DFT results

We ran DFT-r2SCAN on C1 N3 V4 in Pm-3m and found that its electronic density of states near the Fermi level (within about 0.2 eV) is 0.733 states/eV per atom.
When CuPt-ordered Ga2PAs (-1.5% uniaxial strain along [0001]) is calculated with DFT-PBE, the cell length a is 3.988 Å, the c is 19.20 Å, the ρ is 4.622 g/cm3, the mean nearest-neighbor separation is 2.400 Å, the shortest P nearest-neighbour distance is 2.366 Å and the maximum distance from P to its first-shell neighbors is 2.416 Å.
We ran MACE-MPA-0 (machine-learned potential) on Hf2 O6 Sn1 in C222 and found that its mean atomic volume is 25 Å³ per atom.
When antimony sulfobromide in Pnma (+2.25% biaxial strain in the (001) plane) is calculated with HSE06@PBE, the calculated minimum vertical band gap is 2.512 eV. In the lab, unstrained SbSBr (Pnma) shows an optical gap of 2.2 eV (approximate, light absorption).
We ran DFT-PBEsol on bismuth in Pmma (started as P2/m) and found that its ρ is 10.44 g/cm3, its mean nearest-neighbor separation is 3.216 Å, its cell length a is 6.342 Å, its lattice parameter b is 3.221 Å, its c is 3.255 Å and its minimum nearest-neighbour distance for Bi is 3.216 Å. Experiment gives Bi (native bismuth, R-3m) a density of 9.8 g/cm³.
We ran optB88-vdW on C1 Ge1 Sn2 in Pm (remark: doubtful) and found that its electronic density of states near the Fermi level (within about 0.2 eV) is 0.363 states/eV per atom.
We ran DFT-PBE on fluorite-type magnesium fluoride (remark: without LO-TO splitting) and found that its highest phonon wavenumber at q = 0 (without LO–TO splitting) is 385 cm^-1. In the lab, MgF2 (rutile, P42/mnm) shows a highest zone-centre phonon of 511.2 cm⁻¹ (single crystal, 300 K, Raman spectroscopy).
We ran SevenNet-0 (machine-learned potential) on SnSi4Ge5 in Cm (-1% uniaxial strain along [001]) and found that its mean atomic volume is 23 Å³ per atom.